Computed values

- Cl6 Cs3 Ga1 (space group Fm3̄m, #225): DFT-PBEsol E_form -1.72 eV per atom
- Ga3 La1 Pd1 (space group I4̄m2, #119): DFT-PBE (remark: doubtful: it includes the strain energy of another functional's geometry) E_form -0.67 eV per atom
- Bi4 Ge1 Sn1 Te8 (space group Cm, #8): r2SCAN+D3(BJ) E_form -0.22 eV per atom
- Al4 Cu7 Ni5 (space group P4̄3m, #215): DFT-PBE E_form -0.29 eV per atom
- Nb1 O6 Sr2 Ti1 (space group I4/m, #87): DFT-PBEsol E_form -3.14 eV per atom
- zinc-blende aluminium nitride: DFT (r2SCAN) (remark: doubtful: it includes the strain energy of another functional's geometry) E_form -1.59 eV per atom [measured: AlN (hexagonal, P63mc): formation enthalpy = -318 kJ/mol (298.15 K)]
- barium silicide (space group P6/mmm, #191): DFT-PBE (remark: doubtful: it includes the strain energy of another functional's geometry) E_form -0.30 eV per atom [measured: BaSi2 (Pnma): formation enthalpy = -140 kJ/mol, or -0.484 eV/atom (powder, Knudsen effusion vapour pressures)]
- H1 O3 P1 Sn1 (space group Cc, #9), two-dimensional (2D) nanosheet, 1 layer thick: rev-vdW-DF2 E_form -1.59 eV per atom